Computed values

Within r²SCAN+rVV10, Sn2PtS3Se3 in #8 is found to have a hole mass (harmonic mean over directions) of 0.654 m_e.
A neutral Si-on-Ge antisite defect (site 5 of 8) in ordered Sn0.125Si0.375Ge0.5 in #156 (48-atom cell, from the pure elements) was studied in LDA (remark: doubtful: it includes the strain energy of another functional's geometry), where its defect formation energy equals 0.08 eV.
Within PBE+D3(BJ), a 2D sheet of ordered MoS0.5Se1.5 in #10 (1 layer) is found to have a mean distance to the nearest neighbour of 2.465 Å, a height between the outermost atoms of 3.402 Å, a lattice constant a of 3.247 Å and a lattice constant b of 5.620 Å.
Substitutional Sb on the Nb site in TaNb2N3 in #187 (1 in 8) was studied in r2SCAN (remark: doubtful: it includes the strain energy of another functional's geometry), where its substitution energy equals 5.83 eV.
Within LAK, substitutional Se on the F site in rutile MnF2 (1 in 16) is found to have a largest spin moment on one atom of 4.621 μB.
Within WC, the (010) surface of LaYO3 in #11 (3.8 Å film) (remark: doubtful: it includes the strain energy of another functional's geometry) is found to have a surface energy of 1.13 J/m2.
Within PBEsol, K2SnO3 in #62 is found to have a lattice constant a of 5.768 Å, a lattice constant b of 10.36 Å, a lattice constant c of 6.989 Å, a density of 3.896 g/cm³, a mean distance to the nearest neighbour of 2.218 Å and a mean distance from Sn to its 5 nearest neighbours of 2.055 Å. When it is measured, a = 5.74, b = 10.34, c = 7.14 Å (diffraction, on the paper's own axes) and the density is 3.83 g/cm³ (X-ray density, X-ray diffraction).
cubic BaSnO3 in Pm-3m was studied in optB88-vdW (remark: doubtful), where its bulk modulus equals 144 GPa. When it is measured, the bulk modulus is 145.8 GPa (polycrystal, 95% dense, ultrasonic pulse-echo).
rock salt LiH was studied in r2SCAN, where its mean electron mass equals 0.31 m_e.
Within PET-OMAD-S (machine-learned potential), ordered In0.2Ga0.4Al0.4As0.2Sb0.8 in #5 is found to have a longitudinal speed of sound in a polycrystal of 4.087 km/s, a transverse speed of sound in a polycrystal of 2.255 km/s and an elastic Debye temperature of 244.7 K.
Substitutional Se on the As site in ordered In0.5Al0.5P0.75As0.25 in #6 (1 in 4) was studied in MACE-MPA-0+D3(BJ) (machine-learned potential), where its substitution energy equals -0.58 eV.
Within PBEsol, TiVMnCo in #99 is found to have a lattice constant a of 2.892 Å, a lattice constant c of 5.744 Å, a density of 7.351 g/cm³, a mean distance to the nearest neighbour of 2.476 Å and a mean distance from Co to its 14 nearest neighbours of 2.673 Å.
Within PBEsol, the (110) surface of zinc blende GaBi (9.0 Å film) is found to have a surface energy of 0.42 J/m2.
Within PBEsol, substitutional Ta on the Nb site in BaNb3O6 in #160 (1 in 9) is found to have a lattice constant a of 12.15 Å, a lattice constant c of 2.854 Å, a mean distance from the doped site to its 6 nearest neighbours of 2.080 Å and a change in volume per atom of 0.056 %.
Within PBEsol, the (100) surface of FeB-type HfSi (3.4 Å film) is found to have a surface energy of 2.65 J/m2.
A sheet of r-BN in R3m (3 layers) was studied in TPSS (remark: doubtful), where its electron affinity equals 1.20 eV. Measurements on BN (cubic, F-43m) find an electron affinity of -0.3 eV.
The (010) surface of TiTaSi4 in Amm2 (5.3 Å film) was studied in r²SCAN+SOC, where its density of states within about 0.2 eV of the Fermi level equals 0.584 states/eV per atom.
Within PET-OMat-S+D3(BJ) (machine-learned potential), substitutional Pb on the Ga site in InGaS3 in #161 (1 in 8) is found to have a substitution energy of 1.23 eV.
The (001) surface of YbSi in #63 (9.6 Å film) was studied in r²SCAN+rVV10, where its density of states within about 0.2 eV of the Fermi level equals 0.242 states/eV per atom.
Within PBE, the (11-20) surface of Sn2Pb3Si3 in #156 (4.4 Å film) is found to have a work function of 4.04 eV.
Within PBE, substitutional N on the C site (site 3 of 3) in Zr3Ta2C5 in #166 (20% N) is found to have a density of states within about 0.4 eV of the Fermi level of 0.274 states/eV per atom.
The (11-20) surface of ZnGePAs in #160 (8.0 Å film) was studied in PET-OMat-S (machine-learned potential), where its surface energy equals 0.43 J/m2.
Within r²SCAN+rVV10, the (110) surface of TiZrCN in P4/mmm (11.2 Å film) is found to have a work function of 3.11 eV.
Within HSEsol, α-Sb2Te3 is found to have a calculated smallest direct gap of 0.314 eV.